Computed values

Q: What does Boltzmann equation in PET-MAD, on a structure that the potential relaxed and DFT didn't give for W2BaNa2O8 in R-3, No. 148 (temperature: 300)?
A: The average phonon linewidth-to-frequency ratio at 300 K from the Boltzmann transport equation with a machine-learned interatomic potential is 11.34 %.

Task: estimate the PBEsol result for the (01-15) surface plane of CrB2 (chromium diboride) in R-3m, No. 166 (spin-unpolarized).
Answer: γ_surf 3.20 J/m^2

Task: estimate the r2SCAN result for Os2ScSb in Fm-3m, No. 225.
Answer: atomic volume 16.2 Å^3/atom

Task: estimate the HSE06 result for (S2)(AsCl3) in P-1.
Answer: theoretical energy gap 1.34 eV

Task: estimate the r2SCAN result for Al2ScYO6 in P-3m1, No. 164.
Answer: mass density 4.28 g/cm^3 and energy of cohesion 6.75 eV per atom

Q: What does HSE06 give for Ti3CuS6 in R-3, No. 148?
A: The total magnetic moment per atom is 0.05 μB per atom.

Task: estimate the r2SCAN result for BaLaThAu3Bi4 in Cc.
Answer: atomic volume 28.9 Å^3/atom

Task: estimate the r2SCAN result for CuP2 in P21/c.
Answer: atomic volume 16.0 Å^3/atom
Measurements on it find a volume of 16.14 Å³/atom (diffraction).

Q: What does HSE06 give for TaHfLaSrO4N2 in P21, No. 4?
A: The theoretical energy gap is 3.30 eV.

Q: What does vdW-DF-cx give for LaSr2N2 in R-3m, No. 166?
A: The mass density is 4.68 g/cm^3, the energy above the lowest-energy combination of other phases is 11 meV atom⁻¹ and the Fermi-level density of states is 0.19 per eV per atom.

Q: What does r2SCAN+D4 give for Ti in R-3m?
A: The atomic volume is 17.3 Å^3/atom.
As measured, Ti (P63/mmc) has a volume of 17.64 Å³/atom (diffraction).

Task: estimate the r2SCAN result for Hf2TlC in P63/mmc.
Answer: line resistivity at 8 nm linewidth and 300 K (square cross-section, r2SCAN) 19.4 micro-ohm cm

Task: estimate the r2SCAN result for Ca2MgC3O9 (30-1) in C2, No. 5 (different surface termination).
Answer: γ_surf 0.50 J/m^2

Q: What does r2SCAN+U give for Ca2Cu3O5 in Cmmm?
A: The atomic volume is 11.8 Å^3/atom.

Task: estimate the HSE06 result for ordered Ba0.8Sr0.2O in I4/mmm, No. 139.
Answer: theoretical energy gap 3.39 eV

Task: estimate the r2SCAN with the gap of VASP's r2SCAN, with independent particles result for Ga2Pd6S9 in F222, No. 22 (gap: own, wavelength: 193, period: 100, width: 30, height: 150).
Answer: n_film(193 nm) 1.87 and film k at 193 nm 1.54